Ta2NbMo5 [I4/mmm], (100) surface, 4.5 Å film; DFT-r2SCAN; average nearest-neighbor distance: 2.606 Å; distance between the top and bottom atomic planes of the slab: 2.432 Å; min. internuclear distance: 2.535 Å
Zr5S2 [C2/c], (001)-oriented surface, slab thickness = 12.7 Å; DFT-HSE06 (remark: doubtful: it includes the strain energy of another functional's geometry); surface energy: 1.74 J/m^2
VNb2CN2 [P3m1], point defect v_V⁰ (next to 6 N), 48-atom simulation cell, with respect to the elemental phases; DFT-HSE06 (remark: doubtful: it includes the strain energy of another functional's geometry); E_form: 1.62 eV
Pt3Ti [I4/mmm]; MEAM (force field); average volume per atom: 15.3 Å³/atom; vs experimental value: Pt3Ti (P-3m1): volume = 14.61 Å³/atom (diffraction)